Computed values

r2SCAN+D3 run on KIO4 (space group I41/a) finished: volume = 16.7 Å3/atom [experiment: volume = 17.49 Å³/atom (diffraction)]
QSGW run on B20 OsSi, geometry optimized with r2SCAN finished: computed smallest direct gap = 0.83 eV [experiment: band gap = 0.34 eV (direct)]
HSE06 run on MgO, geometry optimized with r2SCAN (remark: on the structure from r²SCAN) finished: optical dielectric constant = 2.97 [experiment: electronic permittivity = 3 (from n squared)]
HSE06 run on η′-Sn5Cu6 finished: a = 11.070 Å, b lattice parameter = 7.302 Å, cell parameter along the c axis = 9.897 Å, beta = 98.85 deg [experiment: a = 11.022, b = 7.282, c = 9.827 Å (on the paper's own axes)]